r²SCAN gives F6 Ge1 Pb1 [R3̄m] a formation energy of -2.49 eV atom⁻¹. r2SCAN0 gives B2O3 [P32] a formation energy of -2.58 eV atom⁻¹. In the lab, B2O3 (hexagonal, P3121) shows a formation enthalpy of -2.6383 eV/atom (298 K). r2SCAN+rVV10 gives H5 P1 S1 [P4/nmm] a formation energy of -0.02 eV atom⁻¹. r²SCAN gives Be1 O3 Si1 [Cc] a formation energy of -2.90 eV atom⁻¹. r²SCAN gives Cs₂CoMnS₄ (cesium cobalt manganese sulfide) [C2/c] a formation energy of -1.06 eV atom⁻¹. r²SCAN gives intermetallic Li₂MgSn [Fm3̄m] a formation energy of -0.36 eV atom⁻¹. r²SCAN gives MgMn₄O₈ (magnesium manganese oxide) [Cm] a formation energy of -2.21 eV atom⁻¹. r2SCAN+rVV10 gives Cs2RbYBr6 [P21/c] a formation energy of -2.12 eV atom⁻¹. r2SCAN+U gives AgMn₂O₄ (silver manganese oxide) [Imma] a formation energy of -1.52 eV atom⁻¹. r2SCAN+U gives Sr₂MoO₄ (strontium molybdenum oxide) [I4/mmm] a formation energy of -2.77 eV atom⁻¹. r2SCAN+rVV10 predicts that Co2 Cs8 I3 Se6 [Cm] has a formation energy of -1.18 eV atom⁻¹. r²SCAN predicts that YbPO₄ (ytterbium phosphate) [Cmcm] has a formation energy of -3.00 eV atom⁻¹. When YbPO4 (I41/amd) is measured, the formation enthalpy is -1937 kJ/mol (powder, 298 K, oxide-melt drop solution calorimetry). r²SCAN gives Ba₂AgFeO₄ (barium silver iron oxide) [P4/mmm] a formation energy of -2.06 eV atom⁻¹. PBE+U gives γ-iron orthosilicate a formation energy of -2.20 eV atom⁻¹. Experimentally, it has a formation enthalpy of -350 kcal/mol (spinel, 298 K). r²SCAN gives K8Ni2Mo3O16 [C2] a formation energy of -1.98 eV atom⁻¹. r²SCAN predicts that B6 Ba2 Be1 O12 [R3m] has a formation energy of -2.75 eV atom⁻¹. r²SCAN gives Bi3 F12 Sb1 [Pm] a formation energy of -2.56 eV atom⁻¹. r2SCAN+U predicts that Cs₃CoCl₅ (cesium cobalt chloride) [I4/mcm] has a formation energy of -1.92 eV atom⁻¹. r²SCAN predicts that Ti2Re [I4/mmm] has a formation energy of -0.32 eV atom⁻¹. r²SCAN gives NaAsSe2 [Cc] a formation energy of -0.65 eV atom⁻¹. r²SCAN gives W2OsB2 [P4/mnc] a formation energy of -0.25 eV atom⁻¹. r2SCAN+rVV10 predicts that Ba3P14 [C2] has a formation energy of -0.54 eV atom⁻¹. r²SCAN gives CsLuO2 [I-42d] a formation energy of -2.83 eV atom⁻¹. GGA-PBE predicts that intermetallic K₂AgBi [I4/mmm] has a formation energy of -0.21 eV atom⁻¹.